Computed values

PBEsol run on Co2FeZr2 (space group No. 71) finished: volume = 14.9 Å³/atom
HSE06 run on WPtNi2Al4 (space group R3m), +2.25% uniaxial strain along [11-20], other dimensions held finished: calculated band gap = 0.00 eV
PBEsol run on AgTi (space group No. 166) finished: crystal density = 7.851 g/cm3, mean nearest-neighbour distance = 2.807 Å, unit-cell parameter a = 2.807 Å, unit-cell edge length c = 14.48 Å, minimum pair distance r_min around Ag sites = 2.807 Å
rVV10 run on Pt2Sn2TaSe10 (space group No. 164), +0.8% [1-100] uniaxial strain finished: volume = 24.3 Å³/atom
mTASK run on Mn4N (space group No. 221), +1.6% [111] uniaxial strain finished: magnetic moment = 2.58 μB/atom; vs observed: unstrained Mn4N (Pm-3m): saturation moment per atom 0.228 μB (powder, 77 K, Faraday balance)
SCAN run on CsPCl6 (space group No. 216) finished: electron band mass = 0.83 m₀
PBEsol run on GeSn5N8 (space group No. 216) finished: electron band mass = 0.10 m₀
PBEsol run on Al3S4 (space group Fd-3m) finished: calculated band gap = 0.00 eV
GW (G₀W₀@r2SCAN) run on CH4N2Se (space group No. 129) finished: calculated direct band gap = 6.466 eV
PBEsol run on BiNdSbO4Cl (space group No. 139) finished: crystal density = 7.377 g/cm3, mean nearest-neighbour distance = 2.319 Å, unit-cell parameter a = 5.446 Å, unit-cell edge length c = 17.44 Å, average of the 20 shortest interatomic distances from the Cl site = 3.483 Å
LDA run on SnMn2Se4 (space group No. 121), same cell size and shape as Mn2GeSe4 finished: maximum spin magnetic moment on a single atom = 4.203 Bohr magnetons
vdW-DF-cx run on GaCoSc2Ge (space group No. 12), uniaxially strained by -4.5% along [100], zero transverse strain finished: calculated band gap = 0.00 eV